Computed values

WC gives V3Cr3Sb2 (R32) (at 20 GPa) a density of states within about 0.2 eV of the Fermi level of 0.724 states/eV per atom.
DFT (LDA) gives CaMn2Sb2 (P-3m1) (+2% biaxial strain in the (0001) plane) (remark: not the ground state) a density of states within about 0.2 eV of the Fermi level of 1.333 states/eV per atom, a spin polarisation near the Fermi level of -50.32 % and a largest spin moment on one atom of 3.761 μB. As measured, unstrained CaMn2Sb2 (trigonal CaAl2Si2-type, P-3m1) has an ordered moment of 2.8 μB (for Mn, neutron diffraction).
DFT-r2SCAN gives CaAu₄Bi₄ (I4/m) a density of states within about 0.2 eV of the Fermi level of 0.354 states/eV per atom.
DFT (LDA) predicts that Ba3Hg4Ge2 (C2/m) has a density of states within about 0.2 eV of the Fermi level of 0.409 states/eV per atom.
AM05 gives Au₆NiBi (P4/mmm) a density of states within about 0.2 eV of the Fermi level of 0.393 states/eV per atom.
DFT-r2SCAN gives Cu4Zn3 (Immm) (at 2.5 GPa) a density of states within about 0.2 eV of the Fermi level of 0.255 states/eV per atom.
DFT-r2SCAN gives ScTiPbN (P3̄m1) a density of states within about 0.2 eV of the Fermi level of 0.446 states/eV per atom, a shear modulus (Hill average) of 72.25 GPa, a Young's modulus (Hill average) of 180.4 GPa, an elastic constant C11 of 238.2 GPa, an elastic constant C12 of 87.20 GPa and an elastic constant C13 of 52.01 GPa.
DFT-r2SCAN gives Pd₃Fe (P6₃/mmc) a density of states within about 0.2 eV of the Fermi level of 0.488 states/eV per atom, a spin polarisation near the Fermi level of -40.40 % and a largest spin moment on one atom of 3.499 μB. Measurements on Pd3Fe (Pm-3m) find an ordered moment of 3 μB (for Fe, neutron diffraction).